Formula  Space group  System  experiment  Method  Remark  Result
GaPO4  P6222  -  GaPO4 (trigonal, P3121): formation enthalpy -2.441 eV/atom  DFT-r2SCAN  -  formation energy -2.31 eV/atom
TaPd₅Si (tantalum palladium silicide)  P4/mmm  -  -  optB88-vdW  -  formation energy -0.47 eV/atom
ZrSe₃ (zirconium selenide)  -  two-dimensional crystal, +1.2% biaxial strain in its plane  -  DFT-r2SCAN  -  average nearest-neighbor distance 2.544 angstrom; thickness excluding van der Waals radii 6.161 angstrom; shortest Zr–neighbor distance in the first coordination shell 2.744 angstrom; maximum first-shell Zr–neighbour separation r_max 2.934 angstrom
tetragonal Zn₂TiO₄  -  +1.5% biaxial strain in the (001) plane, other dimensions held  -  DFT-r2SCAN  -  conduction-band effective mass 1.65 mₑ
intermetallic Pt₇Cu  Fm3̄m  at 2.5 GPa  Pt7Cu (Fm-3m) at ambient pressure: volume 14.77 Å³/atom (diffraction)  DFT-PBEsol  -  atomic volume 14.5 Å³/atom
TlInCdGeS₄  I222  -  -  DFT-PBEsol  -  conduction-band effective mass 0.41 mₑ
Ag₂CuAsO₄  P1  -  -  MS2  -  calculated minimum vertical band gap 0.671 eV
Sc2Ti2BiSb  I4mm  -  -  PET-MAD-S 1.6 (machine-learned potential)  -  min. optical phonon freq. at Γ (imag. as negative) 69.15 1/cm
Ba₂LaTaO₆ (barium lanthanum tantalum oxide)  R3̄  +1.5% uniaxial strain along [1-100], other dimensions held  -  DFT-HSE06  doubtful: the cells may differ in a second way, such as a distortion that only some of them made, so their differences needn't come from the stated change  calculated bandgap 5.06 eV
Co₈BC₃  C2/m  no spin  -  HSE12  -  calculated bandgap 0.00 eV
SrO (strontium oxide)  Pm3̄m  at 15 GPa  SrO (Fm-3m) at ambient pressure: volume 17.18 Å³/atom (diffraction)  r2SCANh  -  atomic volume 13.4 Å³/atom
SnAsSe  Pnna  -  -  rev-vdW-DF2  -  harmonic mean of the directional hole effective masses 0.517 mₑ